trigonal Y₂Se₃ (P3̄m1, trigonal) / sX-LDA / calculated minimum direct band gap 2.019 eV / polycrystalline shear modulus in the Voigt-Reuss-Hill approximation 14.99 GPa / aggregate Young's modulus Y (VRH) 41.84 GPa / elastic constant C11 88.34 GPa / elastic constant C12 61.39 GPa / elastic constant C13 57.53 GPa
triclinic C₃₄H₂₀F₄O₂ (P1̄, triclinic), at p = 6 GPa / HSE06+D3(BJ) / calculated minimum direct band gap 1.500 eV
orthorhombic SnSe (Pnma, orthorhombic) / HSE06 hybrid DFT / calculated minimum direct band gap 1.412 eV; vs lab value: smallest direct gap = 1.07 eV (orthorhombic (GeS-type, Pnma), single crystal, 20 K, photoreflectance)
orthorhombic MoMg₃N₄ (Pmn2₁, orthorhombic) / HSE06 hybrid DFT / calculated minimum direct band gap 4.414 eV
tetragonal AgScSe₂ (P4̄2₁m, tetragonal), at the lattice parameters of TmAgSe₂ / HSE06 hybrid DFT / calculated minimum direct band gap 1.504 eV
orthorhombic GeAsSe (Pnna, orthorhombic), under uniaxial strain of +3% in the [100] direction / r²SCAN+D3(BJ) / calculated minimum direct band gap 1.839 eV
orthorhombic Be₂SbN₃ (Cmc2₁, orthorhombic) / MVS / calculated minimum direct band gap 2.614 eV
trigonal ZnS (P3m1, trigonal) / HSE06 hybrid DFT / calculated minimum direct band gap 3.413 eV; vs lab value: ZnS (zincblende, F-43m): band gap = 3.68 eV (300 K)
monoclinic TaAgO₃ (C2/m, monoclinic) / HSE06 hybrid DFT / calculated minimum direct band gap 3.611 eV / 50th-percentile optical transition energy 8.967 eV
trigonal CdPbSe₂ (P3m1, trigonal) / evGW0@r²SCAN / calculated minimum direct band gap 1.904 eV
monoclinic Ca₂SiSe₄ (P2₁/m, monoclinic) / HSE06 hybrid DFT / calculated minimum direct band gap 3.002 eV
monoclinic C₄H₃RuO₄P (Cc, monoclinic) / M06-2X / calculated minimum direct band gap 7.039 eV
monoclinic C₁₆H₁₂Se₂ (P2₁, monoclinic) / r²SCANh / calculated minimum direct band gap 3.215 eV
trigonal ZnPbS₂ (P3m1, trigonal) / HSE06@PBE / calculated minimum direct band gap 2.316 eV
monoclinic GaAlS₂ (Cm, monoclinic), at the lattice parameters of AlGaSe₂ / HSE06+D3 / calculated minimum direct band gap 2.380 eV / orientationally averaged effective hole mass (harmonic average) 0.905 mₑ
orthorhombic ZnPb₃SSe₃ (Amm2, orthorhombic), at p = 1.5 GPa / HSE06 hybrid DFT / calculated minimum direct band gap 0.752 eV